Computed values

Compound	Symmetry	Case	Method	Remark	Result	measured
NbCu₇	Fm3̄m	-	r²SCAN	-	calculated band gap 0.0 eV	-
LiAl₂	Fm3̄m	-	HSE06	-	energy of formation 0.2 eV/atom	-
CoAu₅	P4/mmm	ε_biax = +1.5% in the (001) plane	PBEsol	-	volume 16 Å³/atom	-
AlB2-type TaB₂	-	lattice parameters set to MoB₂ values	AM05	-	density of states within about 0.2 eV of the Fermi level 0.320 states/eV per atom; mean Fermi velocity 9.119 10⁵ m/s	-
rock salt LiBr	-	-	WC	-	calculated band gap 5.0 eV	optical gap 7.2 eV (lowest absorption peak)
Mn₅Pt	P6̄2m	-	vdW-DF-cx	-	density of states within about 0.2 eV of the Fermi level 1.244 states/eV per atom	-
Ti2Fe2Rh2GaAl	P-4m2	-	r²SCAN	-	bulk modulus 214 GPa	-
In₂BiSe	R3̄m	-	LDA	-	mean Fermi velocity 9.515 10⁵ m/s	-
Na₂BiSbO₄	C2	-	LDA	-	hole mass (harmonic mean over directions) 0.789 m_e	-
AuO2F	C2221	-	r2SCAN+D3(BJ)	-	volume 14 Å³/atom	-
Ag₂CoAl₃	P4/mmm	-	r²SCAN	-	energy of formation -0.2 eV/atom	-
In4GaAs4Bi	R3m	-	PET-OMAD-S (machine-learned potential)	without LO-TO splitting	top optical phonon 237 cm-1	-